Computed values

* stibiocolumbite (NbSbO₄): HSEsol mean atomic volume 13.2 Å3/atom [measured: volume 13.47 Å³/atom (diffraction)]
* hexavanadium tridecaoxide (V₆O₁₃) (C2/m): vdW-DF-cx enthalpy of formation -2.45 eV per atom [measured: formation enthalpy -1062 kcal/mol (298 K)]
* gadolinium monosilicide (GdSi) (Pnma): r²SCAN mean atomic volume 22.3 Å3/atom [measured: volume 22.12 Å³/atom (diffraction)]
* orthorhombic beryllium silicon nitride (Pna2₁): PBE+D3 enthalpy of formation -1.30 eV per atom